Computed values

At the PET-OMAD-S (machine-learned potential) level, Ca2Ag (I4/mcm) (remark: without LO-TO splitting) shows a highest phonon wavenumber at q = 0 (without LO–TO splitting) of 179 cm^-1.
According to r2SCAN+rVV10, quaternary Heusler CrFeCoGe (F-43m) (remark: without LO-TO splitting) has a highest phonon wavenumber at q = 0 (without LO–TO splitting) of 277 cm^-1.
According to PBEsol+D3, cesium sodium arsenide (CsNa<sub>2</sub>As) (Fm-3m) (remark: without LO-TO splitting) has a highest phonon wavenumber at q = 0 (without LO–TO splitting) of 159 cm^-1.
At the MACE-MPA-0 (machine-learned potential) level, Mo<sub>7</sub>Ni intermetallic (P2/m) (remark: without LO-TO splitting) shows a highest phonon wavenumber at q = 0 (without LO–TO splitting) of 227 cm^-1.
According to SevenNet-l3i5 (machine-learned potential), zirconium tantalum aluminum carbide (Zr<sub>3</sub>TaAl<sub>2</sub>C<sub>2</sub>) (P-3m1) (remark: without LO-TO splitting) has a highest phonon wavenumber at q = 0 (without LO–TO splitting) of 553 cm^-1.
At the MACE-MPA-0 (machine-learned potential) level, La3Al15Zr5O37 (Cc) (remark: without LO-TO splitting) shows a highest phonon wavenumber at q = 0 (without LO–TO splitting) of 894 cm^-1.
At the DFT-PBEsol level, Rh<sub>5</sub>Pt intermetallic (P-62m) (remark: without LO-TO splitting) shows a highest phonon wavenumber at q = 0 (without LO–TO splitting) of 240 cm^-1.
According to MACE-MPA-0 (machine-learned potential), calcium sulfite (P2<sub>1</sub>/c) (remark: without LO-TO splitting) has a highest phonon wavenumber at q = 0 (without LO–TO splitting) of 898 cm^-1.
At the HSE12 level, La<sub>4</sub>NbAs<sub>2</sub>Te (P2/m) (remark: without LO-TO splitting) shows a highest phonon wavenumber at q = 0 (without LO–TO splitting) of 182 cm^-1.
At the DFT-PBEsol level, TaV<sub>2</sub>Ni<sub>6</sub>Mg<sub>3</sub> intermetallic (Cmmm) (remark: without LO-TO splitting) shows a highest phonon wavenumber at q = 0 (without LO–TO splitting) of 362 cm^-1.
At the MACE-MPA-0 (machine-learned potential) level, Li<sub>5</sub>CuO<sub>2</sub>Te (P4/mmm) (remark: without LO-TO splitting) shows a highest phonon wavenumber at q = 0 (without LO–TO splitting) of 622 cm^-1.
At the DFT (LDA) level, orthorhombic silicon diselenide (Ibam) (remark: without LO-TO splitting) shows a highest phonon wavenumber at q = 0 (without LO–TO splitting) of 503 cm^-1. In experiments on SiSe2 (Ibam), the highest zone-centre phonon is 515 cm⁻¹ (bulk chain structure of edge-sharing tetrahedra, Raman).
According to optPBE-vdW, sulfur (I4/mmm) (under 3 GPa) (remark: without LO-TO splitting) has a highest phonon wavenumber at q = 0 (without LO–TO splitting) of 708 cm^-1. Measurements on S (Fddd) at ambient pressure find a highest zone-centre phonon of 476.8 cm⁻¹ (vibrational spectroscopy below 20 K).
At the DFT-PBEsol level, magnesium zirconium copper germanide (Mg<sub>2</sub>ZrCu<sub>4</sub>Ge) (P4/mmm) (remark: without LO-TO splitting) shows a highest phonon wavenumber at q = 0 (without LO–TO splitting) of 315 cm^-1.
At the PET-MAD-S 1.6 (machine-learned potential) level, MgAl<sub>2</sub>GeN<sub>4</sub> (I-42m) (remark: without LO-TO splitting) shows a highest phonon wavenumber at q = 0 (without LO–TO splitting) of 735 cm^-1.
At the SevenNet-0 (machine-learned potential) level, CuGeF<sub>6</sub> (P-31c) (remark: without LO-TO splitting) shows a highest phonon wavenumber at q = 0 (without LO–TO splitting) of 586 cm^-1.